1. alpha-cristobalite-like CO2 (1 0 0) surface (space group P41212), 6.0 Å film: GGA-PBE conduction band minimum below the vacuum level 3.80 eV
2. In2AsSb (space group P3m1), (11-20) surface, 8.9 Å film: LDA conduction band minimum below the vacuum level 4.09 eV
3. monoclinic BiSbTe3 (space group C2/m), ultrathin sheet, 2 layers: LDA conduction band minimum below the vacuum level 4.69 eV
4. HfSe2, sheet: GGA-PBE conduction band minimum below the vacuum level 4.94 eV
5. rhombohedral Hg2PBr (11-20) surface (space group R3m), 4.3 Å film: GGA-PBE conduction band minimum below the vacuum level 3.80 eV
6. tetragonal ordered MgS0.5Se0.5 (1 1 0) surface (space group P4/mmm), 10.6 Å film: r2SCAN+rVV10 conduction band minimum below the vacuum level 2.71 eV
7. zinc-blende AlSb (1 1 0) surface, 6.5 Å film: HSE conduction band minimum below the vacuum level 4.72 eV [experiment: electron affinity = 3.6 eV ((110) face, photoelectric threshold minus the band gap)]
8. monoclinic HfO2 (1 0 0) surface (space group C2/m), 6.3 Å film: r²SCAN conduction band minimum below the vacuum level 2.19 eV [experiment: HfO2 (phase not stated): electron affinity = 2.7 eV]
9. rock-salt CaSe (1 1 0) surface (space group Fm-3m), 6.3 Å film: GGA-PBE conduction band minimum below the vacuum level 2.83 eV [experiment: CaSe (Fm-3m): electron affinity = 2.32 eV (temperature dependence of conductivity and thermionic emission)]
10. monoclinic ordered Sc0.5Al0.5N (0 1 0) surface (space group C2/m), 4.5 Å film: LAK conduction band minimum below the vacuum level 3.24 eV
11. tetragonal ordered Mg0.2Hg0.8Te (1 0 0) surface (space group I-4m2), 9.2 Å film: GGA-PBEsol conduction band minimum below the vacuum level 4.27 eV
12. tetragonal SnPb4Se5 (1 1 0) surface (space group I4/mmm), 12.1 Å film: vdW-DF-cx conduction band minimum below the vacuum level 3.46 eV
13. monoclinic ordered Ge0.5Si0.5O2 (0 1 0) surface (space group Pc), 7.1 Å film: WC conduction band minimum below the vacuum level 4.79 eV
14. monoclinic ZnPbO2 (0 1 0) surface (space group P21/m), 12.9 Å film: r²SCAN (remark: doubtful: the cells may differ in a second way, such as a distortion that only some of them made, so their differences needn't come from the stated change) conduction band minimum below the vacuum level 2.81 eV
15. Cd3MgSn4O8, ultrathin sheet: GGA-PBEsol (remark: doubtful) conduction band minimum below the vacuum level 3.55 eV
16. tetragonal Sc2YN3 (1 1 0) surface (space group I4/mmm), 9.3 Å film: r²SCAN conduction band minimum below the vacuum level 2.86 eV